Computed values

At the r²SCAN+rVV10 level, KTlBr2 in R-3m, No. 166 shows a volume of 36 Å³ per atom.
At the r²SCAN+rVV10 level, Cs3(HF2)2I in Amm2, No. 38 shows a volume of 23 Å³ per atom.
At the r²SCAN+rVV10 level, the (010) facet of CaThSi3 in Cmcm, No. 63 shows a surface energy of 0.7 J/m².
At the r2SCAN level, SrAgBi in P4/nmm, No. 129 shows a formation energy of -0.7 eV per atom.
According to r2SCAN, Pb2GaF7 in P-1 has a formation energy of -2.7 eV per atom.
At the HSE06 level, RbLuZnTe3 in Cmcm, No. 63 shows a calculated least direct gap of 2.08 eV.
At the PBEsol level, Si: silicon with 2 O and 1 Si added, structure 9f337b shows an energy from the start of 0.42 eV.
According to r²SCAN+rVV10, AgBa2O2I in R-3m, No. 166 has a net magnetic moment of 0.0 μB per atom.
At the HSE (33% exact exchange) defect energies in mass action level, SnSe doped to 10^17 cm⁻³ with thallium and grown at 360 °C with the anion chemical potential a fraction 1 of the way from the anion-poor to the anion-rich limit shows a log10 of the holes per cm³ of 18.31 and a log10 of the compensating charge per cm³ of 12.05.
At the r2SCAN level, EuGaSiH in P3m1, No. 156 (remark: the magnetic order is undecided) shows a net magnetic moment of 1.7 μB per atom.
According to r²SCAN, CuInSe2:Na (30% CuGaSe2, [Na] = 10^19 cm⁻³, growth temperature 580 °C, anion share 0.9, Cu share 0.6) has an acceptor level of 0.0393 eV, a log10 of the solubility per cm³ of 18.85 and a supersaturation of 0.0254 eV.
According to r²SCAN+rVV10, Tl2B3N3S in P321, No. 150 has a calculated least direct gap of 1.42 eV.
According to r2SCAN, a neutral Zn vacancy in wurtzite ZnS in P63mc has a change of the net moment by a vacancy of 1.23 μB.
According to r2SCAN, rock-salt ThN in Fm-3m has a volume of 17 Å³ per atom. In the lab, it shows a volume of 17.01 Å³/atom (diffraction).
At the r2SCAN level, rock-salt BaO in Fm-3m shows a density of 5.98 g/cm³, an energy above competing phases of -511 meV/atom and a cohesive energy of 5.20 eV/atom. Measurements on BaO (Fm-3m) find a density of 5.992 g/cm³ and a cohesive energy of 983 kJ/mol (298 K, standard enthalpy of atomisation).
At the r2SCAN level, HfZrO2 in P-6 shows a formation energy of -2.9 eV per atom.
At the r²SCAN+rVV10 level, indium tellurate in P42/mnm, No. 136 shows a density of 6.82 g/cm³, an energy above competing phases of 24 meV/atom and a cohesive energy of 4.39 eV/atom.
According to PBE, La3Mg in Pm-3m has a formation energy of 0.0 eV per atom.
At the r2SCAN level, rock salt europium sulfide shows a largest atomic moment of 6.79 μB, a magnetisation of 1.61 T, a size of the spin polarisation at Fermi level of 87 % and a lead of parallel spins over the best other order of 27 meV per magnetic atom. Experiment gives it a saturation magnetisation of 1.488 T (low temperature, T to 0 K).
According to r²SCAN+rVV10, against HSE06's band edges, the hydrogen interstitial in silver tetraiodomercurate in I-4, No. 82 has a defect's donor level, below the conduction-band bottom of 0.92 eV, an interstitial hydrogen's acceptor level above the valence-band top of 1.28 eV and a defect's deepest level, from the nearer band edge of 0.92 eV.
At the r2SCAN level, the (011) surface of CaAuPb in Pmmn shows a surface energy of 0.8 J/m².
According to r2SCAN, RhB3S3 in Cm, No. 8 has a net magnetic moment of 0.0 μB per atom.
According to r²SCAN+rVV10, CaRu in P4/mmm, No. 123 has a formation energy of 0.5 eV per atom.
According to r²SCAN+rVV10, thiogallate-type cadmium aluminum selenide has a formation energy of -1.0 eV per atom.